{"compound": "AgFe3Se5", "space_group": "C2221", "method": "r2SCAN", "ΔHf [eV atom⁻¹]": -0.3}
{"compound": "BaHgS2", "space_group": "Pmc21", "method": "r²SCAN+rVV10", "average volume per atom [Å3/atom]": 28, "expt.": "volume 27.86 Å³/atom (296 K, diffraction)"}
{"compound": "Sc3CoC4H", "space_group": "Immm", "method": "PBE", "average volume per atom [Å3/atom]": 10}
{"compound": "In2Po2Te", "space_group": "Cc", "method": "r²SCAN+rVV10", "density [g/cm³]": 6.85, "E_coh per atom [eV atom⁻¹]": 2.85}
{"compound": "C2EuO6Sr", "space_group": "R-3", "method": "r²SCAN+rVV10", "ΔHf [eV atom⁻¹]": -2.4}
{"compound": "CsEuF3", "space_group": "Pnma", "method": "r2SCAN", "remark": "the magnetic order is undecided", "magnetic moment per atom [μ_B/atom]": 1.4}
{"compound": "alpha-PtO2", "space_group": "P-3m1", "method": "vdW-DF3-opt2", "remark": "the crystal is unstable", "decomposition energy per O2 released [eV per molecule]": 1.35}
{"compound": "NbO5P", "space_group": "P4/nmm", "method": "r²SCAN+rVV10", "density [g/cm³]": 4.04, "E_coh per atom [eV atom⁻¹]": 6.24}